Calculated properties

PBE gives Re3Te2S2Cl in P-1 a calculated energy gap of 1.00 eV.

HSE06 gives Li2Fe3RuO8 in Cc a calculated energy gap of 2.12 eV.

r²SCAN predicts that ZrGeTe in P4/nmm has a calculated energy gap of 0.00 eV. When it is measured, the band gap is 0 eV (tetragonal ZrSiS-type (PbFCl-type), metallic, no gap).

DD-RSH-CAM with spin-orbit coupling gives Mg3TeS2 in Cmc2_1 a calculated energy gap of 4.40 eV.

r²SCAN gives Sc2MnFe3 in P6_3/mmc a calculated energy gap of 0.00 eV.

HSE06 gives Tl2Sn(BO3)2 in R-3m a calculated energy gap of 4.50 eV.

r2SCANh predicts that half-Heusler LiZnAs in F-43m has a calculated energy gap of 1.72 eV. In the lab, it shows a band gap of 1.51 eV.

r²SCAN predicts that LuTaGe in I4/mmm has a calculated energy gap of 0.00 eV.

DD-r2SCANH with spin-orbit coupling predicts that monoclinic CaGe2O5 has a calculated energy gap of 6.12 eV.

r²SCAN predicts that Be3H4ClF in P1 has a calculated energy gap of 6.26 eV.

r²SCAN gives CsIrSe2 in R-3m a calculated energy gap of 1.27 eV.

r²SCAN gives LiScCl3 in Fddd a calculated energy gap of 0.00 eV.

HSE06 gives CuZn2AlPo4 in I-42m a calculated energy gap of 0.58 eV.